First-principles data

ZnSnO₃ [No. 161], biaxial ε∥ = +2%, (0001) plane / GGA-PBE / average electron effective mass: 0.16 m0
TiZrSe2Te2, sheet / GGA-PBEsol / E_vac − EF: 5.13 eV
AuCuSn₂ [No. 164], uniaxial strain ε = -1.2% along [0001] / PET-OMAD-S (machine-learned potential) / mean atomic volume: 20.2 Å³ per atom
TaNb₃Bi₄ [No. 25], at a pressure of 6 GPa / WC / mean atomic volume: 21.9 Å³ per atom
TaRh₂CuAl₈ [No. 65] / MACE-MPA-0 (machine-learned potential) (remark: without LO-TO splitting) / highest phonon wavenumber at q = 0 (without LO–TO splitting): 368 cm⁻¹
ZrW3C4 [R-3m], on the lattice of ZrNb3C4 / GGA-PBEsol / electronic DOS in a window of about ±0.2 eV centered on the Fermi energy: 0.452 states/eV per atom
SnSi11 [C2], on the lattice of GeSi11 / GFN1-xTB (tight binding) (remark: doubtful: the gap is so narrow that the bands may be inverted) / average electron effective mass: 0.34 m0
Cs₄SnTeS₃ [No. 9] / GGA-PBEsol / energy per atom referenced to the R3m atomic arrangement: -8.347 meV per atom
Ga₃AlP₃As [No. 8], biaxial ε∥ = -1.5%, (001) plane / GGA-PBE / d_max from P to its first coordination shell: 2.397 Å / lattice strain perpendicular to the (001) planes: 1.062 %
Cd₃ZnS₄ [No. 215] / GGA-PBEsol (remark: doubtful) / static dielectric constant ε0: 9.7
Al₃Cu [No. 221] / GGA-PBE / free-carrier plasma energy averaged over all directions: 10.52 eV / direction-averaged ρλ: 6.113 10⁻¹⁶ Ω m²
Sn2GeSiO8 [Cmm2], -1% biaxial strain in the (001) plane / AM05 / hole effective mass mh* harmonically averaged over directions: 1.537 m0 / strain energy: 2.007 meV per atom / mean in-plane stress (negative in compression): -3.189 GPa
Sr₂HfZrO₆ [No. 38] / GGA-PBE / mean atomic volume: 14.4 Å³ per atom
Mn₂NiCo [No. 25] / WC / electronic DOS in a window of about ±0.2 eV centered on the Fermi energy: 1.450 states/eV per atom / mean Fermi speed: 2.080 10⁵ m/s / maximum local spin moment: 0.001 μ_B
Ge₂InGaTe₅ [No. 156] / rev-vdW-DF2 / mean atomic volume: 28.2 Å³ per atom
orthorhombic Ni₂Ge, biaxial ε∥ = -0.75%, (010) plane / GGA-PBE / d_max from Ni to its first coordination shell: 2.785 Å / lattice strain perpendicular to the (010) planes: 0.787 %
YAl₂GaN₄ [No. 65], biaxial ε∥ = +1.5%, (010) plane / GGA-PBE (remark: doubtful) / hole effective mass mh* harmonically averaged over directions: 0.606 m0
InAl₂Sb₃ [No. 156], uniaxial strain ε = +1% along [0001] / HSE06@PBE / calculated minimum direct band gap: 1.290 eV
rutile-type CaBr₂ / GGA-PBE / mean atomic volume: 34.5 Å³ per atom; vs observed: CaBr2 (Pnnm): volume 32.74 Å³/atom (diffraction)
PdAu₃ [No. 12], biaxial ε∥ = +2.4%, (100) plane / EAM (force field) / strain energy: 10.89 meV per atom / mean in-plane stress (negative in compression): 4.134 GPa
LaNi3B4O12 [R32] / r²SCAN / magnetization M: 0.15 μB per atom
InGa₅P₃As₃ [No. 8], biaxial ε∥ = -0.75%, (001) plane / PET-OMat-S (machine-learned potential) / strain energy: 0.997 meV per atom / mean in-plane stress (negative in compression): -0.933 GPa
Nb₃WO₈ [No. 65] / r²SCAN / mean atomic volume: 11.6 Å³ per atom
BiFeO₃ [No. 160] / GGA-PBEsol / electronic DOS in a window of about ±0.2 eV centered on the Fermi energy: 0.564 states/eV per atom / electron spin polarization in an energy window around EF: -58.68 % / maximum local spin moment: 2.684 μ_B; vs observed: BiFeO3 (R3c): ordered moment 3.8 μB (for Fe, approximate)
Mn2AgAl [P4/mmm], spins alternating (110) planes / r²SCAN / electronic DOS in a window of about ±0.4 eV centered on the Fermi energy: 0.760 states/eV per atom / maximum local spin moment: 3.474 μ_B
CsCaMn₄As₄ [No. 123] / GGA-PBE / lattice parameter along the a axis: 3.994 Å / c-axis length: 13.87 Å
NbMnCoAl [No. 216], biaxial ε∥ = -1.5%, (001) plane / PBEsol0 (remark: doubtful: the step to a band edge, which was taken from another method's bands, may not hold here) / calculated minimum direct band gap: 1.753 eV
4H-SiC, initial space group P63mc, form 2 / PET-MAD-S 1.6+D3(BJ) (machine-learned potential) / mean atomic volume: 10.2 Å³ per atom; vs observed: SiC (24-layer polytype, R3m): volume 10.37 Å³/atom (diffraction)
ZrO₂ [No. 29], biaxial ε∥ = -3.6%, (100) plane / HSE06@PBE / calculated energy band gap: 5.67 eV; vs observed: unstrained ZrO2 (P21/c): band gap 5.5 eV
Co₂PtPd [No. 65], magnetic ordering: ferromagnetic / TPSS / electronic DOS in a window of about ±0.4 eV centered on the Fermi energy: 1.103 states/eV per atom / electron spin polarization in an energy window around EF: -65.88 % / maximum local spin moment: 1.937 μ_B
Cd₂SeTe [No. 160] / revPBE (remark: doubtful: it includes the strain energy of another functional's geometry) / energy relative to the P3m1 phase: -2.66 meV per atom
HgBi₂TiO₆ [No. 99], at a pressure of 4 GPa / PET-OMat-S+D3(BJ) (machine-learned potential) / mean atomic volume: 14.5 Å³ per atom